DFT results

revPBE+D3 run on alpha-K2Hg3Sn2S8 finished: volume = 26.6 Å³ per atom; vs experiment: volume = 27.20 Å³/atom (293 K, diffraction)
r2SCANh run on EuIr2Si2 [#139] finished: volume = 17.1 Å³ per atom; vs experiment: volume = 16.78 Å³/atom (diffraction)
GGA-PBEsol run on lanthanum oxide bromide (LaOBr) [#129] finished: volume = 20.7 Å³ per atom; vs experiment: volume = 21.31 Å³/atom (diffraction)
r2SCANh run on rock-salt SmS [Fm-3m], 4f electrons in the valence finished: volume = 25.9 Å³ per atom; vs experiment: volume = 23.15 Å³/atom (diffraction)
vdW-DF2 run on hexagonal close-packed technetium finished: volume = 15.5 Å³ per atom; vs experiment: volume = 14.30 Å³/atom (diffraction)
GGA-PBEsol run on Ba2TiO4 [P21/c] finished: volume = 17.3 Å³ per atom; vs experiment: volume = 17.61 Å³/atom (diffraction)
B3LYP run on chalcopyrite-type zinc silicon diphosphide finished: volume = 19.8 Å³ per atom
vdW-DF2 run on Na2CdSnS4 [#5] finished: volume = 28.7 Å³ per atom
r2SCANh run on sodium bromate (NaBrO3) [#198] finished: volume = 14.7 Å³ per atom; vs experiment: volume = 15.09 Å³/atom (diffraction)
rev-vdW-DF2 run on InGaO3 II finished: volume = 11.8 Å³ per atom; vs experiment: volume = 11.42 Å³/atom (diffraction)
HSE06+D3 run on spinel trisilicon tetranitride finished: volume = 8.0 Å³ per atom; vs experiment: Si3N4 (P63/m): volume = 10.39 Å³/atom (200 K, diffraction)
optB86b-vdW run on Ag2GeS3 [#36] finished: volume = 22.3 Å³ per atom; vs experiment: volume = 22.06 Å³/atom (diffraction)
PBE+D3 run on CsCl-type TmAu [#221] finished: volume = 21.6 Å³ per atom; vs experiment: volume = 21.73 Å³/atom (diffraction)
revPBE run on CuCd(SeO3)2 [#14] (remark: it relaxed far from the starting structure) finished: volume = 17.7 Å³ per atom; vs experiment: volume = 14.13 Å³/atom (293 K, diffraction)
r2SCAN+D4 run on cubic GaV4Se8 finished: volume = 20.1 Å³ per atom; vs experiment: volume = 20.02 Å³/atom (diffraction)
B3LYP run on lanthanum oxytelluride (La2O2Te) [#139] finished: volume = 23.3 Å³ per atom; vs experiment: volume = 22.13 Å³/atom (diffraction)
B3LYP run on L12 scandium trialuminide [#221] finished: volume = 17.5 Å³ per atom
BLYP run on chromium(III) oxide chloride (CrOCl) [#59] (remark: it relaxed far from the starting structure) finished: volume = 29.0 Å³ per atom
HSE run on LiMgVO4 [#63] finished: volume = 10.7 Å³ per atom; vs experiment: volume = 10.80 Å³/atom (293 K, diffraction)
PBE0 run on thorium oxide telluride (ThOTe) [#129] (remark: it relaxed far from the starting structure) finished: volume = 24.3 Å³ per atom; vs experiment: volume = 21.27 Å³/atom (100 K, diffraction)
HSE06+D3 run on lithium gadolinium tetrafluoride (LiGdF4) [#88] finished: volume = 12.2 Å³ per atom
revTPSS run on rock-salt scandium(III) nitride [#225] finished: volume = 11.4 Å³ per atom; vs experiment: volume = 11.46 Å³/atom (diffraction)
vdW-DF-cx run on Li2PbGeS4 [I-42m] finished: volume = 20.5 Å³ per atom
DFT-LDA run on anhydrous lithium hydroxide (LiOH) [#129] finished: volume = 7.9 Å³ per atom; vs experiment: volume = 9.08 Å³/atom (diffraction)